compound; symmetry; case; method; remark; result; experiment
Al5As3Sb2; R3m; -; PBEsol; -; calculated smallest direct gap 0.570 eV; -
F6 Na1 Rh1; #148; -; rMS-RPBEl; doubtful: it relaxed to a cell whose proportions differ from the given one's by over 8%; net magnetic moment 0.25 μB/atom; -
As1 La1 Ru2 Si1; #107; (001)-plane biaxial strain: +0.5%; LDA+SOC; -; calculated band gap 0.00 eV; -
Co2 Cu1 Ti3; #123; (001)-plane biaxial strain: -3%; PBEsol; -; lowest optical phonon at the zone centre (negative if imaginary) 92.78 cm⁻¹; -
SbNO; Cc; -; GW (G0W0 from r²SCAN); -; calculated band gap 3.00 eV; -
Cu2SiSe3; Imm2; -; LDA; -; volume 19.9 Å³/atom; -
Hf1 S5 Te1 Ti1 Zr1; #1; -; rVV10; -; volume 23.7 Å³/atom; -
zirconium titanate (ZrTiO₄); #5; -; r2SCAN; without LO-TO splitting; highest zone-center phonon frequency 663 cm-1; ZrTiO4 (alloy, Pbcn): highest zone-centre phonon 799 cm⁻¹ (Raman spectroscopy)